PET-OMat-S (machine-learned potential) predicts that SnGe7Si4 in Cm, monoclinic (remark: without LO-TO splitting) has a highest phonon wavenumber at q = 0 (without LO–TO splitting) of 438 cm⁻¹.
GFN1-xTB (tight binding) gives 2H-tungsten diselenide (-1.2% [0001] uniaxial strain) (remark: without LO-TO splitting) a highest phonon wavenumber at q = 0 (without LO–TO splitting) of 311 cm⁻¹. Experimentally, unstrained WSe2 (P63/mmc) has a highest zone-centre phonon of 310 cm⁻¹ (resonant Raman scattering).
PET-OMat-S (machine-learned potential) predicts that marcasite iron ditelluride (remark: without LO-TO splitting) has a highest phonon wavenumber at q = 0 (without LO–TO splitting) of 257 cm⁻¹.
PBE+D3 gives antiperovskite Ca3NBi (remark: without LO-TO splitting) a highest phonon wavenumber at q = 0 (without LO–TO splitting) of 300 cm⁻¹.
GGA-PBEsol gives GeSi2 in P-3m1, trigonal (+2% equibiaxial strain in (0001), other strain components zero) (remark: without LO-TO splitting) a highest phonon wavenumber at q = 0 (without LO–TO splitting) of 476 cm⁻¹.
r²SCAN predicts that beryllium selenate (BeSeO4) in I-4, tetragonal (with the lattice vectors of BeSO4) (remark: without LO-TO splitting) has a highest phonon wavenumber at q = 0 (without LO–TO splitting) of 906 cm⁻¹.
LDA gives AuCu I (remark: without LO-TO splitting) a highest phonon wavenumber at q = 0 (without LO–TO splitting) of 211 cm⁻¹.
GGA-PBEsol predicts that Al4PAsSb2 in P3m1, trigonal (remark: without LO-TO splitting) has a highest phonon wavenumber at q = 0 (without LO–TO splitting) of 420 cm⁻¹.
rev-vdW-DF2 predicts that hexagonal molybdenum ditelluride (+4.5% equibiaxial strain in (0001), other strain components zero) (remark: without LO-TO splitting) has a highest phonon wavenumber at q = 0 (without LO–TO splitting) of 273 cm⁻¹. In the lab, unstrained MoTe2 (P63/mmc) shows a highest zone-centre phonon of 290 cm⁻¹ (micro-Raman).
SevenNet-l3i5 (machine-learned potential) predicts that ordered In0.5Al1.5O3 in Cm, monoclinic (remark: without LO-TO splitting) has a highest phonon wavenumber at q = 0 (without LO–TO splitting) of 842 cm⁻¹.
GGA-PBEsol gives InBNAs in R3m, rhombohedral (with the lattice vectors of GaBNAs) (remark: without LO-TO splitting) a highest phonon wavenumber at q = 0 (without LO–TO splitting) of 1085 cm⁻¹.
LDA predicts that CuZr in Pm-3m (+3% biaxial strain in the (111) plane, other dimensions held) (remark: without LO-TO splitting) has a highest phonon wavenumber at q = 0 (without LO–TO splitting) of 155 cm⁻¹.